First-principles data

Task: estimate the DFT-r2SCAN result for Be2SSe (I-42d) (+1.6% axial strain in the [100] direction).
Answer: lattice parameter c 9.988 Å, density 3.367 g/cm³, average nearest-neighbor distance ⟨dNN⟩ 2.153 Å, shortest Be–neighbor distance in the first coordination shell 2.126 Å, longest Be–neighbour distance in the first coordination sphere 2.234 Å and avg. transverse strain εT -0.435 %

Q: What does rVV10 give for Hg3Sb2AsP3 (Cm) (remark: doubtful)?
A: The lattice parameter c is 7.573 Å.

Q: What does DFT-r2SCAN give for Sn4S5 (I4/m) ((110)-plane biaxial strain: +2.4%)?
A: The lattice parameter c is 5.721 Å, the density is 4.649 g/cm³, the average nearest-neighbor distance ⟨dNN⟩ is 2.669 Å, the shortest Sn–neighbor distance in the first coordination shell is 2.649 Å, the longest Sn–neighbour distance in the first coordination sphere is 3.064 Å and the relative change in the (110) interplanar spacing is -1.887 %.

Q: What does DFT-r2SCAN give for ZnCu2I4 (I-42m) (+2% axial strain in the [100] direction)?
A: The lattice parameter c is 11.82 Å, the density is 5.260 g/cm³, the average nearest-neighbor distance ⟨dNN⟩ is 2.620 Å, the shortest I–neighbor distance in the first coordination shell is 2.618 Å, the longest I–neighbour distance in the first coordination sphere is 2.632 Å and the avg. transverse strain εT is -0.662 %.

Task: estimate the DFT-r2SCAN result for trigonal BaSi2 ((10-10)-plane biaxial strain: +1.5%).
Answer: lattice parameter c 5.459 Å, density 4.107 g/cm³, average nearest-neighbor distance ⟨dNN⟩ 2.739 Å, shortest Ba–neighbor distance in the first coordination shell 3.332 Å, longest Ba–neighbour distance in the first coordination sphere 3.340 Å and relative change in the (10-10) interplanar spacing -0.939 %
In the lab, BaSi2 (high-pressure form, EuGe2 type, P-3m1) shows a density of 4.26 g/cm³. In the lab, unstrained BaSi2 (P-3m1) shows a = 4.065, c = 5.347 Å (polycrystal, powder XRD).

Q: What does DFT-r2SCAN give for PbGe2Cl6 (C2/m) (remark: doubtful: two programs disagree under PBEsol)?
A: The lattice parameter c is 6.586 Å.

Q: What does DFT-r2SCAN give for Pb3BaO4 (I4mm) (-0.75% axial strain in the [100] direction)?
A: The lattice parameter c is 10.10 Å, the density is 7.966 g/cm³, the average nearest-neighbor distance ⟨dNN⟩ is 2.335 Å, the shortest Ba–neighbor distance in the first coordination shell is 2.549 Å, the longest Ba–neighbour distance in the first coordination sphere is 2.549 Å and the avg. transverse strain εT is 0.523 %.

Q: What does DFT-r2SCAN give for Al2GaAs2Sb (I-4m2) (+2.25% axial strain in the [100] direction)?
A: The lattice parameter c is 17.35 Å, the density is 4.332 g/cm³, the average nearest-neighbor distance ⟨dNN⟩ is 2.513 Å, the shortest Al–neighbor distance in the first coordination shell is 2.484 Å, the longest Al–neighbour distance in the first coordination sphere is 2.640 Å and the avg. transverse strain εT is -0.534 %.

Q: What does DFT-r2SCAN give for β-BeO (+3% axial strain in the [100] direction)?
A: The lattice parameter c is 2.671 Å, the density is 2.877 g/cm³, the average nearest-neighbor distance ⟨dNN⟩ is 1.619 Å, the shortest Be–neighbor distance in the first coordination shell is 1.619 Å, the longest Be–neighbour distance in the first coordination sphere is 1.694 Å and the avg. transverse strain εT is -0.723 %.
Experimentally, unstrained BeO (β, P42/mnm) has a = 4.75, c = 2.74 Å (high-temperature phase, prepared at 2100 C, X-ray diffraction). Experimentally, unstrained BeO (β, tetragonal, P42/mnm) has a density of 2.69 g/cm³ (theoretical density, high-temperature phase).

Q: What does DFT-PBEsol give for HgMnCl2 (C2/m) ((010)-plane biaxial strain: +1.6%) (remark: doubtful)?
A: The lattice parameter c is 9.680 Å.

Q: What does DFT-r2SCAN give for SrO2 (Cmcm) ((001)-plane biaxial strain: +1%)?
A: The lattice parameter c is 4.874 Å, the density is 3.747 g/cm³, the average nearest-neighbor distance ⟨dNN⟩ is 1.843 Å, the shortest Sr–neighbor distance in the first coordination shell is 2.531 Å, the longest Sr–neighbour distance in the first coordination sphere is 2.561 Å and the relative change in the (001) interplanar spacing is -0.390 %.
When unstrained SrO2 (I4/mmm) is measured, the density is 4.78 g/cm³.

Task: estimate the r²SCAN+rVV10 result for WHfS2Te2 (P-6m2) (remark: doubtful).
Answer: lattice parameter c 13.25 Å

Q: What does DFT-HSE06 give for CuAg3Cl4 (I-42m) ((100)-plane biaxial strain: +2.4%)?
A: The lattice parameter c is 12.02 Å, the density is 4.271 g/cm³, the average nearest-neighbor distance ⟨dNN⟩ is 2.466 Å, the shortest Ag–neighbor distance in the first coordination shell is 2.625 Å, the longest Ag–neighbour distance in the first coordination sphere is 2.631 Å and the relative change in the (100) interplanar spacing is -4.187 %.

Q: What does r²SCAN+D3(BJ) give for ThK2Br6 (P-31m) (+1% axial strain in the [11-20] direction)?
A: The lattice parameter c is 6.384 Å, the density is 3.646 g/cm³, the average nearest-neighbor distance ⟨dNN⟩ is 2.945 Å, the shortest K–neighbor distance in the first coordination shell is 3.269 Å, the longest K–neighbour distance in the first coordination sphere is 3.281 Å and the avg. transverse strain εT is -0.305 %.

Task: estimate the r²SCAN+rVV10 result for ZrIn2F6 (P-3m1) (remark: doubtful).
Answer: lattice parameter c 4.894 Å

Task: estimate the DFT-r2SCAN result for SnAgF6 (P-1) ((001)-plane biaxial strain: +1.5%).
Answer: lattice parameter c 5.647 Å, density 4.741 g/cm³, average nearest-neighbor distance ⟨dNN⟩ 1.991 Å, shortest Sn–neighbor distance in the first coordination shell 1.934 Å, longest Sn–neighbour distance in the first coordination sphere 2.002 Å and relative change in the (001) interplanar spacing -1.139 %
Experiment gives SnAgF6 (P-1) a = 5.204, b = 5.253, c = 5.632 Å (powder, on the paper's own axes).

Q: What does DFT-r2SCAN give for SnHgLi2Te4 (I-42m) (remark: doubtful: two programs disagree under PBEsol)?
A: The lattice parameter c is 12.88 Å.

Task: estimate the DFT-PBEsol result for NaBrCl2 (R-3m) (remark: doubtful).
Answer: lattice parameter c 11.55 Å

Task: estimate the DFT-r2SCAN result for AlGaZn2Li (F222).
Answer: lattice parameter c 11.94 Å, density 4.479 g/cm³, average nearest-neighbor distance ⟨dNN⟩ 2.590 Å and Li–neighbour distance averaged over the 16 closest atoms 3.246 Å

Task: estimate the DFT-PBEsol result for Mn3Ge (I4/mmm) ((100)-plane biaxial strain: -1%) (remark: not the ground state).
Answer: lattice parameter c 6.779 Å, density 8.635 g/cm³, average nearest-neighbor distance ⟨dNN⟩ 2.482 Å, shortest Mn–neighbor distance in the first coordination shell 2.481 Å, longest Mn–neighbour distance in the first coordination sphere 2.596 Å and relative change in the (100) interplanar spacing 1.183 %
Experiment gives unstrained Mn3Ge (tetragonal, I4/mmm) a = 3.81, c = 7.26 Å.

Task: estimate the DFT-r2SCAN result for α-cristobalite GeO2 (P4_12_12) ((100)-plane biaxial strain: -1.5%).
Answer: lattice parameter c 7.006 Å, density 4.038 g/cm³, average nearest-neighbor distance ⟨dNN⟩ 1.744 Å, shortest Ge–neighbor distance in the first coordination shell 1.743 Å, longest Ge–neighbour distance in the first coordination sphere 1.746 Å and relative change in the (100) interplanar spacing 0.441 %
Measurements on unstrained GeO2 (amorphous, vitreous) find a density of 3.637 g/cm³ (298 K). Measurements on unstrained GeO2 (α-cristobalite type, P41212) find a = 4.99, c = 7.06 Å.

Task: estimate the DFT-r2SCAN result for CaBaPBr (R-3m) (remark: doubtful: two programs disagree under PBEsol).
Answer: lattice parameter c 39.78 Å

Q: What does DFT-r2SCAN give for NaTlSSe (I212121) (remark: doubtful: two programs disagree under PBEsol)?
A: The lattice parameter c is 10.87 Å.

Task: estimate the DFT-r2SCAN result for Ir3V2 (Immm) (at 12 GPa) (remark: doubtful).
Answer: lattice parameter c 13.69 Å

Q: What does DFT-r2SCAN give for ZnBi2SnO6 (R3) (remark: doubtful: two programs disagree under PBEsol)?
A: The lattice parameter c is 14.27 Å.

Task: estimate the DFT-HSE06 result for LiO (P4_2/mnm) (+0.8% axial strain in the [100] direction).
Answer: lattice parameter c 3.398 Å, density 1.965 g/cm³, average nearest-neighbor distance ⟨dNN⟩ 1.694 Å, shortest Li–neighbor distance in the first coordination shell 1.907 Å, longest Li–neighbour distance in the first coordination sphere 1.921 Å and avg. transverse strain εT -0.365 %
In experiments on unstrained LiO (P63/mmc), the density is 2.31 g/cm³.

Task: estimate the DFT-r2SCAN result for Ge4SnSSe4 (R3m) (+2.25% axial strain in the [1-100] direction).
Answer: lattice parameter c 53.34 Å, density 5.194 g/cm³, average nearest-neighbor distance ⟨dNN⟩ 2.632 Å, shortest Se–neighbor distance in the first coordination shell 2.620 Å, longest Se–neighbour distance in the first coordination sphere 3.185 Å and avg. transverse strain εT -1.049 %

Q: What does DFT-r2SCAN give for ZrNbSb (I4/mmm) (+1% biaxial strain in the (100) plane)?
A: The lattice parameter c is 15.14 Å, the density is 7.946 g/cm³, the average nearest-neighbor distance ⟨dNN⟩ is 2.920 Å, the shortest Sb–neighbor distance in the first coordination shell is 2.915 Å, the longest Sb–neighbour distance in the first coordination sphere is 2.952 Å and the relative change in the (100) interplanar spacing is -1.461 %.

Q: What does DFT-r2SCAN give for VPt (P4/mmm) (+1.5% biaxial strain in the (100) plane)?
A: The lattice parameter c is 3.944 Å, the density is 14.24 g/cm³, the average nearest-neighbor distance ⟨dNN⟩ is 2.669 Å, the shortest Pt–neighbor distance in the first coordination shell is 2.669 Å, the longest Pt–neighbour distance in the first coordination sphere is 2.743 Å and the relative change in the (100) interplanar spacing is -0.567 %.
In experiments on unstrained VPt (P4/mmm), a = 2.694, c = 3.88 Å (diffraction).

Task: estimate the DFT-HSE06 result for BaB2HfO6 (R-3) (-1% axial strain in the [11-20] direction).
Answer: lattice parameter c 17.29 Å, density 5.497 g/cm³, average nearest-neighbor distance ⟨dNN⟩ 1.579 Å, shortest B–neighbor distance in the first coordination shell 1.368 Å, longest B–neighbour distance in the first coordination sphere 1.370 Å and avg. transverse strain εT 0.406 %

Q: What does DFT-r2SCAN give for Zr2N2O (I4/mmm) (remark: doubtful: two programs disagree under PBEsol)?
A: The lattice parameter c is 11.06 Å.

Task: estimate the DFT-HSE06 result for MgAg2SnSe4 (I-42m) (-0.5% biaxial strain in the (100) plane).
Answer: lattice parameter c 12.41 Å, density 5.082 g/cm³, average nearest-neighbor distance ⟨dNN⟩ 2.584 Å, shortest Mg–neighbor distance in the first coordination shell 2.607 Å, longest Mg–neighbour distance in the first coordination sphere 2.607 Å and relative change in the (100) interplanar spacing 0.726 %